Simulation summary

MgZnO2 (R-3m); HSE06; calculated smallest direct gap: 4.112 eV [observed: MgZnO2 (alloy, P63mc): band gap 4.5 eV (film)]
HfTiS4 (P-3m1), +2% biaxial strain in the (0001) plane, other dimensions held; GW (G0W0 from PBE); calculated smallest direct gap: 1.518 eV
smithsonite (zinc carbonate) (R-3c, no. 167); LDA; calculated smallest direct gap: 4.624 eV
WMoSe4 (P-6m2, no. 187); GW (G0W0 from PBE); calculated smallest direct gap: 1.871 eV [observed: WMoSe4 (alloy, P63/mmc): smallest direct gap 1.56 eV (optical absorption at room temperature)]
GaAl2P2N (Imm2, no. 44); HSE06@PBE; calculated smallest direct gap: 1.640 eV
bismuth telluride (Bi2Te3) (R-3m, no. 166), under biaxial strain of -0.8% in the (0001) plane; PBE; calculated smallest direct gap: 0.302 eV [observed: unstrained Bi2Te3 (R-3m): smallest direct gap 0.18 eV]
WSTe (R3m, no. 160); GW (G0W0 from PBE); calculated smallest direct gap: 1.780 eV
Ba2InNbO6 (P4/mmm); r2SCAN+rVV10; calculated smallest direct gap: 1.787 eV
SiGe (P-6m2, no. 187), uniaxial strain ε = +0.8% along [11-20]; HSEsol; calculated smallest direct gap: 0.686 eV
alpha-quartz silica (P3221, no. 154); HSE06; calculated smallest direct gap: 8.155 eV [observed: SiO2 (P42/mnm): optical gap 8.75 eV (single crystal, 290 K, optical absorption threshold)]
ScGaN2 (P-4m2, no. 115), uniaxial strain ε = +1.5% along [100]; GW (G0W0 from PBEsol); calculated smallest direct gap: 3.682 eV
germanium nitride (Ge3N4) (I-43d, no. 220); PBEsol; calculated smallest direct gap: 1.478 eV
InGa5As6 (Pmm2, no. 25), under +4.5% shear between [001] and [100]; LDA (remark: doubtful: the gap is so narrow that the bands may be crossed or inverted); calculated smallest direct gap: 0.120 eV
Li2CdSnS4 (Pmn21), +3% biaxial strain in the (010) plane; r²SCAN; calculated smallest direct gap: 2.225 eV [observed: unstrained Li2CdSnS4 (Pmn21): band gap 3.26 eV (powder, diffuse reflectance)]
cubic hafnium oxide (Fm-3m, no. 225), at p = 16 GPa; HSE06; calculated smallest direct gap: 5.756 eV [observed: HfO2 (monoclinic, P21/c) at ambient pressure: smallest direct gap 5.61 eV (powder, 300 K, diffuse reflectance)]
Ti2GeO6 (C222, no. 21); GLLB-SC; calculated smallest direct gap: 6.158 eV
tantalum pentoxide (Ta2O5) (Cmmm, no. 65), uniaxial strain ε = -2% along [010]; HSE06@PBE; calculated smallest direct gap: 4.422 eV [observed: unstrained Ta2O5 (Amm2): band gap 4.0 eV (powder, diffuse reflectance)]
tetragonal CsPb2Cl5 (I4/mcm), at 2 GPa; GLLB-SC; calculated smallest direct gap: 6.163 eV
Ga3PAs2 (I-4m2, no. 119); HSE06; calculated smallest direct gap: 1.485 eV
SrTiO3 (P4mm), at 15 GPa; PBEsol; calculated smallest direct gap: 2.229 eV [observed: SrTiO3 (cubic perovskite, Pm-3m) at ambient pressure: smallest direct gap 3.75 eV (Γ-Γ)]
CdZnS2 (P-4m2, no. 115); GW (G0W0 from PBE); calculated smallest direct gap: 2.260 eV
HfSSe, freestanding sheet, uniaxial ε = +3.2% along the shortest lattice translation; HSE06@PBE; calculated smallest direct gap: 2.335 eV
AlBNP (P-6m2, no. 187); HSEsol; calculated smallest direct gap: 0.759 eV
Ru4GeSi3 (R3); HSE06; calculated smallest direct gap: 0.778 eV